| crystal | symmetry | system | functional | remark | result | experiment |
|---|---|---|---|---|---|---|
| Ru2CoSn | No. 225 | - | PET-OMat-S (machine-learned potential) | - | mean atomic volume 15 Å³ per atom | - |
| monoclinic ZrO2 | - | (001) surface plane, slab thickness = 10.3 Å | r2SCAN | - | calculated bandgap energy 4.0 eV | bulk ZrO2 (P21/c): band gap = 5.5 eV |
| ordered ZnSe0.5Te0.25S0.25 | No. 121 | (100) surface plane, slab thickness = 5.7 Å | WC | doubtful: it includes the strain energy of another functional's geometry | surface formation energy 0.4 J/m² | - |
| KI | No. 225 | (001) surface plane, slab thickness = 17.5 Å | SCAN | - | ionization energy 6.0 eV | KI (Fm-3m): ionisation energy = 7.19 eV (photoelectric threshold) |